Sc3IrO in R-3c, rhombohedral by SevenNet-0 (machine-learned potential) -> G_Hill 58.87 GPa, VRH Young's modulus 148.3 GPa, C11 154.9 GPa, C12 48.27 GPa, C13 82.19 GPa, C33 219.9 GPa
WCl6 in R-3, at 3 GPa by HSE06+D3 -> volume 23 Å³ per atom; vs expt.: WCl6 (R-3) at ambient pressure: volume = 25.50 Å³/atom (diffraction)
MgYRh2Sn2 in P-3m1, trigonal, on the lattice of MgYRh2Ge2 by MACE-MPA-0 (machine-learned potential) -> G_Hill 53.87 GPa, VRH Young's modulus 146.3 GPa, C11 275.4 GPa, C12 138.8 GPa, C13 138.2 GPa, C33 193.1 GPa
Au4Ga3Bi3 in P3m1, trigonal by WC -> DOS near EF (about ±0.2 eV) 0.417 states/eV per atom
SrZnBiH in P3m1 by PBEsol -> computed minimum direct band gap 0.466 eV
NpNi2Ge2 in P4/mmm, +1.5% uniaxial strain along [001], other dimensions held by HSE06 (remark: doubtful: the result may owe much to the strain of another method's geometry) -> DOS near EF (about ±0.4 eV) 0.660 states/eV per atom
Mg2HgZnS4 in I-42m, tetragonal, +2.25% shear strain between [100] and [001] by PBEsol -> harmonic average of the effective mass of holes over crystal directions 0.469 m_e, ΔE vs. the undeformed cell 1.018 meV/atom, σ_shear 0.654 GPa
Zr4Ag3Pt5Sn4 in P-43m by PET-OMat-S (machine-learned potential) (remark: without LO-TO splitting) -> maximum zone-center phonon frequency (no LO-TO splitting) 178 cm-1
Sc4RhNi2Ga in R-3m, rhombohedral, on the lattice of Sc4RhPd2Ga by r2SCAN -> computed band gap 0.0 eV
FeCo3Al2 in P4/mmm, tetragonal by r2SCAN -> magnetic moment per atom 0.9 μB per atom
CoNiAl2 in Pmma, orthorhombic, +2% biaxial strain in the (010) plane, other dimensions held by PET-OMat-S (machine-learned potential) -> ΔE vs. the undeformed cell 9.999 meV/atom, half-trace of the in-plane stress tensor (compression negative) 6.465 GPa
Cd3Zn4SSe6 in Cm, monoclinic by MS0 (remark: doubtful: it includes the strain energy of another functional's geometry) -> E_form -0.7 eV atom⁻¹